Calculated properties

compound  space group  method  remark  volume [Å³/atom]  observed
Ni  -  DFT (LDA)  -  10.0  volume 10.94 Å³/atom (diffraction)
Al₃In₅P₂As₂Sb₄  #8  PET-OMat-S+D3(BJ) (machine-learned potential)  -  28.5  -
gamma-TiCu  #129  EAM (force field)  -  14.8  volume 14.22 Å³/atom (diffraction)
Nb3Te4  P63/m  PET-OMAD-S (machine-learned potential)  -  25.3  volume 25.69 Å³/atom (diffraction)
monoclinic Ga₂O₃  -  DFT-PBEsol  -  10.5  volume 10.44 Å³/atom (273 K, diffraction)
hcp Ag  -  DFT (r2SCAN)  -  17.3  volume 17.81 Å³/atom (diffraction)
LaFeSi  #129  DFT-PBEsol  -  19.2  -
GeSiO₄  #4  DFT-PBE  -  15.4  -
Bi₄Te₃SSe₂  #6  optB88-vdW  -  32.0  -
PtS₂  #164  optB88-vdW  doubtful: it relaxed to a cell whose proportions differ from the given one's by over 8%  18.9  volume 18.26 Å³/atom (diffraction)
Sc₃Ga₅BAl₃N₁₂  #157  MACE-MPA-0 (machine-learned potential)  -  11.5  -
Pt₂GeSi  #11  SevenNet-l3i5 (machine-learned potential)  -  16.3  -
beta-AlH₃  -  DFT-PBEsol  -  11.4  AlH3 (Pnnm): volume 9.52 Å³/atom (293 K, diffraction)
HfTiSi₂O₈  #71  MACE-MPA-0+D3(BJ) (machine-learned potential)  -  9.6  -
NiAs-type PtBi  #194  DFT-PBEsol  -  22.6  volume 22.13 Å³/atom (diffraction)
In3Al3As2PBi3  Cm  r2SCAN+rVV10  -  29.4  -
Mg5CdS6  P31m  DFT-PBEsol  -  22.9  -
NaCl-type HoN  -  PET-OMat-S (machine-learned potential)  not the ground state  14.5  volume 14.44 Å³/atom (diffraction)
Bi₂Se₃  #12  r2SCAN+D4  -  29.3  Bi2Se3 (R-3m): volume 28.38 Å³/atom (diffraction)
MoPI  #186  rev-vdW-DF2  -  20.7  -
YTaBr₈  #3  PBE+D3(BJ)  -  32.5  -
CdZn₄S₄Se  #160  DFT-PBEsol  -  20.8  -
TiVO₄  #11  PET-OMat-S (machine-learned potential)  -  16.8  -
GeC5  P3m1  SevenNet-0 (machine-learned potential)  -  7.3  -